DFT results

Crystal & Space group & System & Method & Remark & Result & lab value \\
\hline
PbSi2N4 & I-42d & - & PBE0 & - & theoretical smallest direct gap 2.961 eV & - \\
ScNbO4 & P-4m2 & lattice parameters set to YNbO4 values & GW (G₀W₀@PBE) & - & theoretical band gap 2.92 eV & ScNbO4 (P2/c): optical gap 4.8 eV (from a fit with excitons, not a Tauc plot, at room temperature, by diffuse reflectance, on a powder) \\
ordered In0.5Al0.5N & R3m & - & DFT-PBEsol & - & theoretical band gap 0.81 eV & In0.5Al0.5N (alloy, wurtzite, P63mc): optical gap 2.56 eV (film, sputtered on sapphire, degenerate n-type 10^20-10^21 cm-3, Burstein-Moss shifted) \\
MgPb & P4/mmm & - & PBE+D3(BJ) & - & density of states within about 0.2 eV of the Fermi level 0.437 states/eV per atom; mean Fermi velocity 12.31 10⁵ m/s & - \\
Cs4NBr & P-43m & - & PET-OMat-S (machine-learned potential) & - & elastic constant C11 6.47 GPa; elastic constant C12 3.58 GPa; elastic constant C44 0.09 GPa & - \\
ordered CdSe0.5Te0.5 & P-4m2 & - & DFT-r2SCAN & doubtful: it includes the strain energy of another functional's geometry & energy of formation -0.64 eV/atom & - \\
Gd2O2Se & P-3m1 & - & DFT-PBE & - & lattice constant a 3.906 Å; lattice constant c 6.914 Å; density 7.732 g/cm³; mean distance to the nearest neighbour 2.461 Å; shortest distance from O to its first shell of neighbours 2.321 Å; longest distance from O to its first shell of neighbours 2.330 Å & a = 3.873, c = 6.854 Å (hexagonal La2O3 type) \\
zabuyelite (Li2CO3) & C2/c & - & GLLB-SC & - & theoretical smallest direct gap 8.722 eV & optical gap 7.5 eV (roughly, between 7.1 and 7.6 eV by the onset's assumed shape, at 295 K, by reflection electron energy loss spectroscopy) \\
NaAlTe2 & I4/mcm & -1.5% biaxial strain parallel to (001) & GLLB-SC & doubtful & hole mass (harmonic mean over directions) 0.507 m_e & - \\
Al5P3As2 & I-4m2 & - & DFT-PBEsol & doubtful & mean electron mass 0.36 m_e & - \\
Ga2NP & P-3m1 & - & PET-OMAD-S (machine-learned potential) & doubtful: it includes the strain energy of another functional's geometry & energy of formation 0.23 eV/atom & - \\
Y2CdSe4 & P-6m2 & external pressure of 1.5 GPa & DFT-PBEsol & - & density 4.628 g/cm³; mean distance to the nearest neighbour 2.670 Å; shortest distance from Cd to another atom 2.741 Å & - \\
KAlSTe & Pmm2 & - & DFT-PBE & - & density of states within about 0.2 eV of the Fermi level 0.039 states/eV per atom & - \\
Mn3Pt & P-4m2 & - & DFT (LDA) & - & net moment 0.00 μB/atom & - \\
In4Al2N3As3 & P3m1 & - & SevenNet-l3i5 (machine-learned potential) & - & bulk modulus 76 GPa & - \\
Ag2BiPO6 & R3 & - & MACE-MPA-0 (machine-learned potential) & - & energy of formation -1.07 eV/atom & - \\